DFT results

SnZrBa2O6 in Fm-3m, No. 225
functional: HSEsol
theoretical bandgap energy: 5.90 eV
expt.: BaZr0.5Sn0.5O3 (alloy, Pm-3m): band gap 4.2 eV (UV-vis diffuse reflectance at room temperature)

rocksalt YN, biaxially strained by -0.8% in the (001) plane
functional: DFT-r2SCAN
strain energy Es: 2.411 meV/atom
average of the two in-plane principal stresses (tension taken as positive): -3.160 GPa

ZrHf3S3Se5 in P3m1, No. 156
functional: PET-OMAD-S+D3(BJ) (machine-learned potential)
atomic volume: 21.6 Å³/atom

MnO2 in I41/amd, No. 141
functional: DFT-PBE
remark: not the ground state
density: 4.548 g/cc
mean nearest-neighbour (NN) spacing: 1.891 Å
unit-cell parameter a: 3.747 Å
cell length c: 9.042 Å
minimum nearest-neighbour distance for Mn: 1.891 Å
expt.: MnO2 (phase not stated): density 5.03 g/cm³ (given as specific gravity)

ZnMgO2 in R-3m, No. 166, -2% [0001] uniaxial strain
functional: rigid-ion Morse (force field)
atomic volume: 9.2 Å³/atom

W2Sn2S3Se5 in Pm
functional: PBE+D3(BJ)
density: 6.974 g/cc
mean nearest-neighbour (NN) spacing: 2.504 Å
unit-cell parameter a: 6.686 Å
lattice parameter b: 3.421 Å
cell length c: 11.41 Å
lattice parameter β (conventional cell): 90.31 deg

Mn in Im-3m
functional: DFT-PBE
remark: not the ground state
elastic constant C12: 239.3 GPa
elastic constant C44: 143.8 GPa
maximum spin magnetic moment on a single atom: 0.846 μ_B
Voigt-Reuss-Hill Poisson ratio ν_VRH: 0.397
expt.: Mn (I-43m): ordered moment 0.6 μB (for Mn); Mn (cubic): Poisson's ratio 0.24

Mo2ScCsO8 in P-3m1, No. 164, -1% [1-100] uniaxial strain
functional: DFT-r2SCAN
strain energy Es: 0.410 meV/atom
uniaxial stress (tension positive): -0.644 GPa

cubic perovskite TiPbO3
functional: DFT-PBEsol
Voigt-Reuss-Hill Poisson ratio ν_VRH: 0.278
aggregate compressional wave velocity VP: 6.208 km/s
polycrystalline shear wave velocity: 3.440 km/s
θD from elastic constants: 497.5 K
expt.: TiPbO3 (tetragonal perovskite, P4mm): Poisson's ratio 0.2; TiPbO3 (P4mm): Debye temperature 337 K (polycrystal, calorimetric, specific heat)

β-tridymite SiO2 in P63/mmc, No. 194, biaxially strained by -2% in the (11-20) plane
functional: PET-OMAD-S (machine-learned potential)
atomic volume: 16.8 Å³/atom
expt.: unstrained SiO2 (P63/mmc): volume 15.23 Å³/atom (diffraction)

Ga3NP2 in P3m1, No. 156
functional: DFT (LDA)
theoretical bandgap energy: 0.00 eV

SiGe in Cm
functional: DFT-PBEsol
atomic volume: 21.3 Å³/atom

VTiCSi in R3m, No. 160, same cell size and shape as ZrVCSi
functional: AM05
DOS within ~0.2 eV of EF: 0.941 states/eV per atom
mean Fermi velocity ⟨vF⟩: 2.535 10⁵ m/s

Sn4CuAu3 in P2/m, No. 10, +3% [001] uniaxial strain
functional: DFT-r2SCAN
longest Au bond length in the first coordination shell: 2.978 Å
mean ε_trans: -1.224 %

AlBNP in P-6m2, No. 187
functional: PBE+D3
atomic volume: 14.8 Å³/atom

ZnThSe3 in Cmcm, No. 63
functional: DFT-PBEsol
atomic volume: 22.9 Å³/atom